Calculated properties

Formula	Symmetry	Case	lab value	Functional	Result
V2LiF6	P42/mnm	element: Li	-	r²SCAN+U	average Li binding energy 3.25 eV per atom; average voltage for full Li extraction 3.25 V; volume expansion on Li insertion, relative to the empty host 1.5 %; ΔE vs. competing phases (all Li extracted) 41 meV/atom; average deinsertion voltage V_av (100% of Li removed) 3.25 V
LiGdCuI5	I-4	-	-	r2SCAN meta-GGA	volume per atom 36 Å3/atom
Yb2AgAuSb2	P3m1	no spin	-	r2SCAN meta-GGA	volume per atom 24 Å3/atom
InRhLu	Pnma	-	volume 20.16 Å³/atom (diffraction)	DFT (PBE)	volume per atom 21 Å3/atom